DFT results

Calculations on B2 RuAl (space group Pm-3m) (+0.75% biaxial strain in the (111) plane) with DFT (PBEsol) yield a density of states within about 0.2 eV of the Fermi level of 0.790 states/eV per atom, a mean Fermi velocity of 5.594 10⁵ m/s, an energy relative to the unstrained cell of 1.962 meV/atom and a mean in-plane stress, positive in tension of 3.285 GPa.
Calculations on Ni₃O₄ (space group Fd3̄m) with PET-OMAD-S (machine-learned potential) yield a volume of 9.2 Å³/atom.
Calculations on cubic hafnia (space group Fm3̄m) with DFT (PBE) yield a shear modulus (Hill average) of 113.0 GPa, a Young's modulus (Hill average) of 295.0 GPa, an energy relative to the Pca21 structure of 61.69 meV/atom, a Poisson's ratio (Hill average) of 0.305 and a longitudinal speed of sound in a polycrystal of 6.132 km/s. When HfO2 (P21/c) is measured, the shear modulus is 109.2 GPa (powder, sonic resonance at room temperature) and the Young's modulus is 283.6 GPa (powder, sonic resonance at room temperature). When HfO2 (phase not stated) is measured, the Poisson's ratio is 0.2.
Calculations on chalcopyrite AGSe (space group I4̄2d) with PET-OMAD-S (machine-learned potential) (remark: without LO-TO splitting) yield a highest zone-center phonon of 234 cm-1. Experimentally, AgGaSe2 (I-42d) has a highest zone-centre phonon of 252 cm⁻¹ (by infrared spectroscopy).
With DFT (PBE), we obtain for Pb5STe4 (space group I4/mmm) a hole mass (harmonic mean over directions) of 0.141 m_e.
With DFT-LDA, we obtain for In₃ScGa₂N₆ (space group C2) a hole mass (harmonic mean over directions) of 0.631 m_e.
With r2SCAN meta-GGA, we obtain for cubic double perovskite MoCrSr₂O₆ a computed band gap of 0.00 eV.
With SevenNet-l3i5 (machine-learned potential), we obtain for NbLi₂PO₆ (space group R3) a bulk modulus of 84 GPa.
With DFT-LDA, we obtain for Cd₄Sn₂Se₃Te₃ (space group P3m1) a computed band gap of 0.23 eV.
With DFT (PBEsol), we obtain for dipotassium sodium hexafluoroaluminate (K₂NaAlF₆) (space group Fm3̄m) (+2% (111) biaxial strain) an energy relative to the unstrained cell of 2.931 meV/atom and a mean in-plane stress, positive in tension of 1.698 GPa.
With DFT (PBE), we obtain for PbSi4C5 (space group R3m) (+2.4% biaxial strain in the (0001) plane) a hole mass (harmonic mean over directions) of 0.626 m_e, an energy relative to the unstrained cell of 18.08 meV/atom and a mean in-plane stress, positive in tension of 9.857 GPa.
With DFT (PBEsol), we obtain for niobium phosphide (NbP) (space group I4₁md) (+0.75% (001) biaxial strain) a lowest optical phonon at the zone centre (negative if imaginary) of 179.4 cm⁻¹.
With DFT (PBE), we obtain for Nb₂ZrN₃ (space group I4/mmm) a formation energy of -1.22 eV/atom.
Calculations on MoTiHf₂Si₄ (space group Pmmm) (at a pressure of 9 GPa) with DFT (PBE) yield a lattice constant a of 3.649 Å, a lattice constant b of 4.444 Å, a lattice constant c of 7.457 Å, a density of 8.419 g/cm³, a mean distance to the nearest neighbour of 2.574 Å and a shortest distance from Si to its first shell of neighbours of 2.526 Å.
With rev-vdW-DF2, we obtain for cubic SrSnO3 (space group Pm-3m) (+2% uniaxial strain along [001]) an energy relative to the unstrained cell of 3.880 meV/atom and a uniaxial stress, positive in tension of 4.327 GPa.
With DFT (PBE), we obtain for BiSnCuAg (space group P3m1) a formation energy of 0.05 eV/atom.
With GFN1-xTB (tight binding), we obtain for a nanosheet of MoW₂S₆ (uniaxial strain ε_xx = +4.8%, x ∥ shortest lattice vector) a hole mass (harmonic mean over directions) of 0.969 m_e, an energy relative to the unstrained cell of 19.17 meV/atom and a uniaxial stress, positive in tension of 4.008 N/m.
Calculations on ordered Sb₂Te₀.₇₅Se₂.₂₅ (space group Pm) (under uniaxial strain of -0.5% in the [010] direction) with PBE+D3(BJ) yield a computed smallest direct gap of 0.575 eV.
Calculations on Ba2LiOsO6 (space group Fm-3m) (-0.75% biaxial strain in the (111) plane) with DFT (PBE) yield a magnetic moment of 0.05 μB/atom.
With DFT (PBE), we obtain for YFe₂Si₂ (space group I4/mmm) a density of states within about 0.2 eV of the Fermi level of 0.967 states/eV per atom.
Calculations on Na6AsBi (space group P-6m2) with PBE+D3(BJ) yield a volume of 26.9 Å³/atom.
With rev-vdW-DF2, we obtain for trigonal GST-225 (under uniaxial strain of +1% in the [112̄0] direction) (remark: doubtful: the gap is so narrow that the bands may be inverted) an electron effective mass of 0.09 m_e.
Calculations on Zn₃Zr (space group C2/m) (in the ZrAl₃ lattice) with DFT (PBEsol) yield a density of states within about 0.2 eV of the Fermi level of 0.738 states/eV per atom.
Calculations on SnAgCa₂ (space group Amm2) with DFT (PBEsol) yield a volume of 26.8 Å³/atom.
Calculations on zincblende copper iodide with DFT (PBE) yield a volume of 28.1 Å³/atom. In the lab, it shows a volume of 27.74 Å³/atom (diffraction).
Calculations on In₃N₂Sb (space group Imm2) with r2SCAN+rVV10 yield a computed band gap of 0.00 eV.
Calculations on PdPt₂Fe (space group P4/mmm) with PET-OMat-S (machine-learned potential) yield a volume of 14.8 Å³/atom.
With HSE06@PBE, we obtain for ordered W₀.₅Mo₀.₅O₃ (space group Pmm2) (-4.5% (001) biaxial strain) a computed band gap of 1.84 eV.
With DFT (PBE), we obtain for C2Si (space group P3m1) (-1.2% biaxial strain in the (0001) plane) a static dielectric constant of 9.1.
Calculations on ZnCdGe₄O₁₀ (space group Amm2) with MACE-MPA-0 (machine-learned potential) yield a shear modulus (Hill average) of 50.89 GPa, a Young's modulus (Hill average) of 135.8 GPa, a Poisson's ratio (Hill average) of 0.334, a longitudinal speed of sound in a polycrystal of 6.080 km/s, a transverse speed of sound in a polycrystal of 3.036 km/s and an elastic Debye temperature of 445.3 K.
Calculations on GeAs₂CTe₅ (space group P3m1) with rev-vdW-DF2 (remark: doubtful) yield a density of states within about 0.2 eV of the Fermi level of 0.161 states/eV per atom.
With rev-vdW-DF2, we obtain for GaCuSrP₂ (space group I4̄m2) (remark: doubtful) a density of states within about 0.2 eV of the Fermi level of 0.051 states/eV per atom.